Calculated properties

Ca$_{3}$ScNSb$_{2}$ (space group Immm), [010] axis strained uniaxially by +0.5%
functional: MACE-MPA-0 (machine-learned potential)
volume: 24.6 Å³ per atom

K2MnF4 (space group I4/mmm)
functional: r²SCAN0
calculated band gap: 5.05 eV

ordered Ag$_{2}$Si$_{0.5}$Ge$_{0.5}$S$_{3}$ (space group P1), [100] axis strained uniaxially by +2%
functional: WC
calculated smallest direct gap: 0.702 eV

Sc$_{6}$Co$_{3}$AsP$_{2}$ (space group C2), external pressure of 7.5 GPa
functional: DFT-r2SCAN
longest distance from Sc to its first shell of neighbours: 2.805 Å
change in volume: -5.701 %

platinum manganese (space group Amm2)
functional: DFT-r2SCAN
remark: not the ground state
density: 13.60 g/cm³
mean distance to the nearest neighbour: 2.664 Å
lattice constant a: 4.535 Å
lattice constant b: 8.326 Å
lattice constant c: 4.850 Å
mean distance from the Mn site to its 12 nearest neighbours: 2.792 Å

Ti$_{2}$Ru$_{2}$CoCuAl$_{2}$ (space group P$\bar{4}$m2), P$\bar{4}$m2 atomic arrangement with 67% mixed pairs
functional: DFT-HSE06
density of states within about 0.4 eV of the Fermi level: 0.244 states/eV per atom

Pt$_{3}$Mn$_{4}$ (space group R3), external pressure of 20 GPa
functional: HSE12s
remark: not the ground state
density of states within about 0.2 eV of the Fermi level: 0.373 states/eV per atom
spin polarisation near the Fermi level: -28.65 %
largest spin moment on one atom: 4.382 μB

ScCuPb (space group P6$_{3}$mc)
functional: DFT-HSE06
formation energy: -0.43 eV per atom

AcLaTl2Te3Se (space group C2/m), +0.5% biaxial strain in the (001) plane
functional: PET-OMat-S (machine-learned potential)
energy relative to the unstrained cell: 0.295 meV/atom
mean in-plane stress, positive in tension: 0.233 GPa

TiAl$_{2}$ (space group I4$_{1}$/amd)
functional: SevenNet-l3i5 (machine-learned potential)
volume: 15.9 Å³ per atom
measured: TiAl2 (Cmmm): volume = 16.09 Å³/atom (diffraction)

CaLu2O4 (space group Fd-3m)
functional: MS1
volume: 15.2 Å³ per atom
measured: CaLu2O4 (Pnma): volume = 13.29 Å³/atom (diffraction)

copper cadmium germanium sulfide (space group C2)
functional: PET-MAD-S 1.6 (machine-learned potential)
energy relative to the I-42m order: 17.93 meV/atom